Computed values

## SrCr2O5 (C2/m)
r2SCAN results
net magnetic moment μ: 0.5 μB/atom

## HfTaNbVO8 (Cmm2)
PBE results
net magnetic moment μ: 0.2 μB/atom

## barium iron niobium oxide (Ba2FeNbO6) (P4/mmm, no. 123), ε_[100] = +1%, uniaxial
PBEsol results
remark: not the ground state
net magnetic moment μ: 0.4 μB/atom

## Co-Pt-Ni compound Co6PtNi (P-6m2, no. 187), ε_[11-20] = +1%, uniaxial
WC results
net magnetic moment μ: 1.4 μB/atom

## CrSn2 (P6422)
WC results
remark: not the ground state
net magnetic moment μ: 1.1 μB/atom

## L10 FePt
SCAN results
net magnetic moment μ: 1.8 μB/atom
experimental value: net moment = 1.7 μB/atom

## FeNbSe4 (P-6m2), +2.4% biaxial strain in the (0001) plane
LDA results
net magnetic moment μ: 0.3 μB/atom

## Sc2Mn2N3Cl3 (P-6m2)
RPBE results
net magnetic moment μ: 0.7 μB/atom

## manganese telluride (MnTe) (P6_3/mmc, no. 194), at p = 3 GPa
PW91 results
net magnetic moment μ: 0.0 μB/atom

## Mn-Fe-Pt compound MnFe6Pt (Cmmm, no. 65), at p = 3 GPa
PBE results
net magnetic moment μ: 2.1 μB/atom

## iron bismuth chloride (FeBiCl) (Pmn2_1, no. 31)
PBE results
net magnetic moment μ: 0.9 μB/atom

## Fe5B2Sn (I4/mcm, no. 140)
PBEsol results
net magnetic moment μ: 1.1 μB/atom

## γ-TiFeH2 (Cmmm, no. 65)
PBEsol results
net magnetic moment μ: 0.0 μB/atom

## HfVCSi (R3m), at 10 GPa
LAK results
net magnetic moment μ: 0.2 μB/atom

## lead manganese selenide (PbMnSe2) (I4_1/amd, no. 141)
HSE06 results
net magnetic moment μ: 0.0 μB/atom

## platinum nickel carbide (PtNiC) (Fdd2, no. 43)
PBE results
net magnetic moment μ: 0.0 μB/atom